Computed values

With HSE06@PBE, we obtain for Ge<sub>2</sub>NPO [Cc, no. 9] (+3.6% biaxial strain parallel to (001), zero out-of-plane strain) a calculated smallest direct gap of 3.099 eV.

With r2SCAN meta-GGA, we obtain for Föppl-structure lithium peroxide a calculated smallest direct gap of 2.872 eV. In the lab, it shows an optical gap of 3.0 eV (powder, 295 K, UV/Vis diffuse reflectance).

Calculations on Mg3SSe2 [P-3m1] with r²SCAN+D4 yield a calculated smallest direct gap of 3.480 eV.

Calculations on ordered Ge<sub>0.5</sub>Sn<sub>0.25</sub>Si<sub>0.25</sub>O<sub>2</sub> [P1, no. 1] (under biaxial strain of -2.25% in the (001) plane) with DFT-LDA yield a calculated smallest direct gap of 3.341 eV.

With HSE06@PBE, we obtain for h-BN [P63/mmc] (-3% biaxial strain in the (0001) plane) a calculated smallest direct gap of 5.086 eV. When BN (hexagonal (layered), P63/mmc) is measured, the smallest direct gap is 6.42 eV (film, 300 K, photocurrent excitation spectroscopy).

With PBE0@PBE, we obtain for Ga<sub>2</sub>AlP<sub>2</sub>As [P3m1, no. 156] a calculated smallest direct gap of 2.674 eV.

Calculations on GaBN2 [R3m] (at 10 GPa) with MS2 yield a calculated smallest direct gap of 3.251 eV.

Calculations on SnPSe<sub>3</sub> [P2<sub>1</sub>/c, no. 14] (under uniaxial strain of -2% in the [100] direction) with HSEsol yield a calculated smallest direct gap of 1.990 eV. In experiments on unstrained SnPSe3 (P21/c), the band gap is 1.73 eV (single crystal).